Al1 Lu2 O6 Sc1 (P4/mmm) / mBJ / computed smallest direct gap: 4.487 eV
Ca1 O6 Ru2 Sr1 (I-42m) / DFT (PBEsol) / DOS near E<sub>F</sub> (about ±0.2 eV): 0.591 states/eV per atom / spin polarization near E<sub>F</sub>: -20.12 %
Al1 Ga2 P3 (P6<sub>3</sub>mc) / PBEsol+D3(BJ) / harmonic mean of the directional hole effective masses: 0.309 m_e
MgTiS3 (P1), +2.25% shear strain between [100] and [010] / hybrid DFT (HSE06) (remark: doubtful: the differences between the cells may be largely numerical noise or rounding) / computed smallest direct gap: 0.959 eV
Al3 Cd2 Ga1 S8 (C2) / DFT (PBEsol) / volume per atom: 22 Å³/atom
BiAsSe2Te, sheet / HSE03 / computed smallest direct gap: 1.482 eV
Br1 Ge1 I1, 2D form, +0.5% biaxial strain in its plane / DFT (PBEsol) (remark: doubtful) / electron affinity (EA): 4.1 eV
Au4 Ni1 (Im-3m), on the lattice of NiHg4 / DFT (r2SCAN) / spin polarization near E<sub>F</sub>: -53.60 % / maximum site-projected spin moment: 0.519 μB
In1 Pt1 Zn1 (Imma), -2.4% uniaxial strain along [001] / LDA (VWN) / DOS near E<sub>F</sub> (about ±0.2 eV): 0.331 states/eV per atom
Cs4BiNbCl12 (P-3m1) / MACE-MPA-0 (machine-learned potential) (remark: without LO-TO splitting) / maximum zone-center phonon frequency (no LO-TO splitting): 338 cm-1
Ca1 Co2 O4 (Cmcm), -2.25% biaxial strain in the (001) plane / DFT-LDA / volume per atom: 9 Å³/atom
Na<sub>3</sub>PaF<sub>8</sub> (sodium octafluoroprotactinate(V)) (I4/mmm), +2.4% uniaxial strain along [001] / r²SCAN+rVV10 / volume per atom: 13 Å³/atom; vs lab value: unstrained Na3PaF8 (I4/mmm): volume = 13.38 Å³/atom (100 K, diffraction)
K3CrF7 (P4/mbm), spins ferromagnetic / DFT (r2SCAN) / magnetization M: 0.2 μB per atom
Cd5 Te6 Zn1 (P31m), -1% biaxial strain in the (0001) plane / DFT (PBEsol) / energy relative to the unstrained structure: 1.640 meV/atom / mean in-plane stress (negative in compression): -0.790 GPa
Nb2 O10 Ta1 V1 (Amm2) / DFT (r2SCAN) / lattice parameter along the a axis: 7.011 Å / lattice parameter b: 7.032 Å / unit-cell parameter c: 9.232 Å / D<sub>calc</sub>: 4.216 g cm⁻³ / average nearest-neighbor distance: 1.806 Å
stannite CuZn<sub>2</sub>GaS<sub>4</sub>, -0.75% uniaxial strain along [001] / DFT (PBEsol) / lowest optical phonon frequency at Γ (imaginary shown as negative): 87.09 cm-1
C1 N1 Nb1 Ta1 (R3m), +2% biaxial strain in the (0001) plane / DFT (PBEsol) / lattice parameter along the a axis: 3.188 Å / unit-cell parameter c: 15.13 Å / D<sub>calc</sub>: 11.22 g cm⁻³ / average nearest-neighbor distance: 2.198 Å / shortest Ta–neighbor distance in the first coordination shell: 2.173 Å / d<sub>max</sub> from Ta to its first coordination shell: 2.261 Å
Sn5C4Ge (R3m) / AM05 / DOS near E<sub>F</sub> (about ±0.2 eV): 0.316 states/eV per atom
S1 Se1 W1 (R3m) / DFT (r2SCAN) (remark: doubtful: it includes the strain energy of another functional's geometry) / ΔH<sub>f</sub>: -0.7 eV atom⁻¹
Cu7 Na1 O4 (C2/m) / hybrid DFT (HSE06) / computed VBM–CBM gap: 2.4 eV
WMoS2Se2 (P3m1) / hybrid DFT (HSE06) / computed smallest direct gap: 1.958 eV; vs lab value: WMoS2Se2 (alloy, P63/mmc): optical gap = 1.74 eV (nanostructure, UV-Vis absorbance)
ordered Li<sub>0.5</sub>Na<sub>1.5</sub>O (R-3m) / SevenNet-l3i5 (machine-learned potential) / volume per atom: 19 Å³/atom
wurtzite zinc selenide / PET-MAD-S 1.6 (machine-learned potential) / lowest optical phonon frequency at Γ (imaginary shown as negative): 54.59 cm-1
Pd1 Sb1 Sc1 (F-43m), on the lattice of ScNiSb / DFT (PBE) / effective mass of electrons: 0.79 m_e